DFT results

ZrSe2 [Pbca]
functional: HISS
calculated smallest direct gap: 1.701 eV
lab value: ZrSe2 (P-3m1): smallest direct gap = 1.61 eV

trigonal MgCdZnO3 [P3m1, #156], +1.5% uniaxial strain along [1-100]
functional: r²SCAN
calculated smallest direct gap: 0.971 eV

NaAgS [P4/nmm]
functional: r2SCAN+D3(BJ)
calculated smallest direct gap: 0.714 eV

rhombohedral ordered Sc0.25In0.25Al0.5N [R-3m, #166], -2.4% biaxial strain in the (0001) plane
functional: v2-sregTM
calculated smallest direct gap: 2.300 eV

rhombohedral Zn3MoO6 [R3, #146]
functional: MS2
calculated smallest direct gap: 1.879 eV

α-Sn, -3% uniaxial strain along [110]
functional: HSE
remark: doubtful
calculated smallest direct gap: 0.382 eV
lab value: unstrained Sn (α, Fd-3m): band gap = 0.0 eV (0 K)

MgGa2PbN4 [Pmm2]
functional: HSE
calculated smallest direct gap: 1.058 eV

skippenite (Bi2Se2Te) [R-3m, #166], at 3 GPa
functional: r2SCANh
calculated smallest direct gap: 1.191 eV
lab value: Bi2Se2Te (alloy, R-3m) at ambient pressure: band gap = 0.25 eV (ARPES at 10-80 K)

SrTl2O2 [R-3m], on the lattice of CaTl2O2
functional: HSEsol
calculated smallest direct gap: 2.352 eV

orthorhombic ordered Ga0.5Al0.5As0.5Sb0.5 [Pmc21, #26]
functional: HSE
calculated smallest direct gap: 0.939 eV

rhombohedral CaSe [R3m, #160], on the lattice of SrSe
functional: HSE
calculated smallest direct gap: 3.091 eV
lab value: unstrained CaSe (NaCl type, Fm-3m): smallest direct gap = 4.9 eV (single crystal, 2 K, direct gap at X point)

trigonal CdGa2SiO6 [P-3m1, #164]
functional: TASK
calculated smallest direct gap: 2.061 eV

tetragonal Ba2TlVO6 [I4/m, #87]
functional: r2SCAN0+SOC
remark: doubtful
calculated smallest direct gap: 3.919 eV

monoclinic AgCdInSe3 [Cm, #8]
functional: HISS+SOC
calculated smallest direct gap: 1.077 eV

orthorhombic YNbO4 [Cmc21, #36], on the lattice of LaNbO4
functional: DD-r2SCANH
calculated smallest direct gap: 5.362 eV
lab value: unstrained YNbO4 (C2/c): optical gap = 4.1 eV (absorbance spectrum)

cubic Ag3SO4F [P-43m, #215]
functional: HISS
calculated smallest direct gap: 4.761 eV